DFT results

Nb₂Ta₃N₅ in Amm2, -1% equibiaxial strain in (001) by PET-OMAD-S (machine-learned potential) -> volume 11 Å³ per atom
ReMoS₂Se₂ in Cm, +3% equibiaxial strain in (100) by PBE+D3(BJ) -> average DOS within approximately ±0.2 eV of the Fermi level 0.513 states/eV per atom, total energy per atom referenced to zero strain 17.03 meV per atom, mean in-plane stress (negative in compression) 4.818 GPa
wurtzite mercury(II) telluride by Stillinger-Weber (force field) -> volume 34 Å³ per atom [expt.: HgTe (F-43m): volume = 33.50 Å³/atom (diffraction)]
Hf₃GeO₈ in P-4m2 by SCAN -> calculated lowest direct bandgap 1.621 eV
Si3SnC2 in P321 by PET-OMat-S (machine-learned potential) -> ΔEf 0.3 eV atom⁻¹
TaTiC₂ in R-3m by vdW-DF2 -> volume 11 Å³ per atom
MgNaAs in P4/nmm, +2.4% (001) biaxial strain, out-of-plane dimension fixed by PBE0@PBE -> calculated lowest direct bandgap 2.106 eV
TiMoSTe3 in P3m1, -0.75% uniaxial strain along [0001] by LDA -> total energy per atom referenced to zero strain 0.191 meV per atom, uniaxial stress (tension positive) -0.367 GPa
Fe4Co5Ni in P4/mmm, +1.5% uniaxial strain along [100] by r²SCAN -> volume 11 Å³ per atom
rubidium tin tribromide in Pm-3m, +1% (111) biaxial strain, out-of-plane dimension fixed by PBE0 -> calculated electronic band gap 2.2 eV
La₂KRbTe₄ in C2/m, under uniaxial strain of +0.5% in the [001] direction by PBE -> total energy per atom referenced to zero strain 0.105 meV per atom, uniaxial stress (tension positive) 0.177 GPa
Bi₂Te₂S, ultrathin sheet by PBE -> calculated electronic band gap 1.1 eV
Ag₂Ba₂CSe in P-6m2 by LAK (remark: doubtful: it includes the strain energy of another functional's geometry) -> ΔEf -0.1 eV atom⁻¹
ZrSiC₂ in R3m, fixed NbSiC₂ cell by vdW-DF -> calculated electronic band gap 1.0 eV
AlPN2 in Pmma by PBE -> average DOS within approximately ±0.2 eV of the Fermi level 0.256 states/eV per atom
NbBiSr₂O₆ in P4/mmm by PBEsol -> cell parameter a 4.225 Å, unit cell dimension c 8.406 Å, calculated density 6.342 g/cm³, mean distance to the closest neighbouring atom 2.218 Å